Calculated properties

According to LDA, ZrTiO4 (space group Cm) (-1.6% uniaxial strain along [010]) (remark: doubtful) has a reciprocal of the direction-averaged inverse hole effective mass of 3.930 m_0.

At the CHGNet 0.3.0 (machine-learned potential) level, InGaP2 (space group R-3m) (remark: without LO-TO splitting) shows a highest Γ-point phonon frequency of 212 cm⁻¹. As measured, InGaP2 (alloy, F-43m) has a highest zone-centre phonon of 372 cm⁻¹ (infrared transmission).

At the PBEsol level, VSiC2 (space group P63mc) shows a crystal density of 3.955 g/cc, a ⟨d_NN⟩ of 1.902 angstrom, an a of 3.088 angstrom, a c lattice constant of 10.48 angstrom and a mean distance between the vanadium site and the 4 closest atoms of 1.945 angstrom.

According to PBEsol, Ba3O2Se (space group I4/mmm) has an a of 4.287 angstrom, a c lattice constant of 17.57 angstrom, a crystal density of 5.381 g/cc and a ⟨d_NN⟩ of 2.700 angstrom.

At the PBE level, Fe2AlB2 MAB phase (+1% biaxial (100) strain at constant perpendicular cell length) shows a net spin moment of 0.54 Bohr magnetons per atom. As measured, Fe2AlB2 (Cmmm) has a net moment of 0.48 μB/atom (at 2 K, by magnetometry, on a single crystal).

According to PBE+D3(BJ), In3GaSe4 (space group P3m1) ((0001)-plane biaxial strain: +1%) has a V/N of 28.4 Å3/atom.

At the HSE06@PBE level, Sn7ZnO8 (space group Cm) shows a computed E_g of 1.17 eV.

At the LDA level, Na3AlP2 (space group C2/c) ((001)-plane biaxial strain: -3%) shows a reciprocal of the direction-averaged inverse hole effective mass of 1.277 m_0.

According to r2SCAN, TiRuNi2Si8 (space group P2/m) (pressurized to 2 GPa) has a V/N of 14.1 Å3/atom.

At the GW (G0W0@PBEsol) level, CuPt-ordered GaAlAs2 shows a computed E_g of 1.44 eV.

At the EAM (force field) level, TaW4 (space group C2/m) (+1.2% biaxial strain in the (001) plane) shows a V/N of 16.4 Å3/atom.

According to MACE-MPA-0 (machine-learned potential), BaSrZrSnO6 (space group F-43m) has an E_form of -2.87 eV atom⁻¹.

At the PBE level, ZrSi5N8 (space group R-3m) (remark: without LO-TO splitting) shows a highest Γ-point phonon frequency of 912 cm⁻¹.

At the r2SCAN level, CoCuAl5 (space group Cm) ([010] axis strained uniaxially by +1.2%) shows an a of 11.91 angstrom, a unit cell dimension b of 2.728 angstrom, a c lattice constant of 6.321 angstrom, a crystal density of 4.296 g/cc, a ⟨d_NN⟩ of 2.511 angstrom and a minimum distance from Al to its nearest neighbors of 2.467 angstrom.

According to PBEsol, Mg10GeBi (space group C2) has a density of states within about 0.4 eV of the Fermi energy of 0.429 states/eV per atom.

According to HSE06, Pb3SeTe2 (space group P-3m1) (at 1 GPa) has a computed E_g of 1.04 eV.